{"compound": "Bi2 Ge1 Te4", "space_group": "R-3m, rhombohedral", "expt.": "band gap 0.19 eV (trigonal)", "method": "mBJ", "calculated E_g (direct) [eV]": 0.973}
{"compound": "ordered Rb0.5Na0.5BiTi2O6", "space_group": "Amm2, orthorhombic", "system": "lattice parameters set to KNaBi2Ti4O12 values", "method": "mBEEF", "calculated E_g (direct) [eV]": 3.045}
{"compound": "Ca1 O3 Sn1", "space_group": "P4/mbm, tetragonal", "system": "lattice parameters set to CaZrO3 values", "method": "N12-SX", "calculated E_g (direct) [eV]": 3.867, "median energy of optical excitations [eV]": 9.997}
{"compound": "Cu2 O2 Se2 Sr2 Zn1", "space_group": "I4/mmm, tetragonal", "expt.": "band gap 2.2 eV", "method": "HSE", "calculated E_g (direct) [eV]": 2.126}
{"compound": "Pt1 S1 Te1", "space_group": "F-43m, cubic", "method": "revTPSS", "calculated E_g (direct) [eV]": 0.860}
{"compound": "HfSiO4", "space_group": "F-43m", "system": "+2.4% uniaxial strain along [110]", "method": "HSE", "calculated E_g (direct) [eV]": 6.237}
{"compound": "AgCa2GaTe4", "space_group": "I-42m", "method": "HSE", "calculated E_g (direct) [eV]": 2.190}
{"compound": "Sc2H2FBr3", "space_group": "P3m1", "system": "+2.25% shear strain between [11-20] and [0001]", "method": "GW (G₀W₀@r2SCAN)", "calculated E_g (direct) [eV]": 5.042}
{"compound": "Pt1 S4 Ti1", "space_group": "P2/m, monoclinic", "system": "pressurized to 1.5 GPa", "method": "rev-vdW-DF2", "calculated E_g (direct) [eV]": 0.318}
{"compound": "Au1 Cs1 O8 S2", "space_group": "P-1, triclinic", "method": "HSE", "calculated E_g (direct) [eV]": 3.714}
{"compound": "double perovskite Sr2AlTaO6", "space_group": "Fm-3m, cubic", "system": "(110) plane strained biaxially by +1.5%", "method": "HSE", "calculated E_g (direct) [eV]": 4.649, "median energy of optical excitations [eV]": 10.46}
{"compound": "Li3N", "space_group": "P6/mmm", "system": "-1.2% biaxial strain in the (0001) plane", "method": "GW (G₀W₀@PBE)", "calculated E_g (direct) [eV]": 1.991}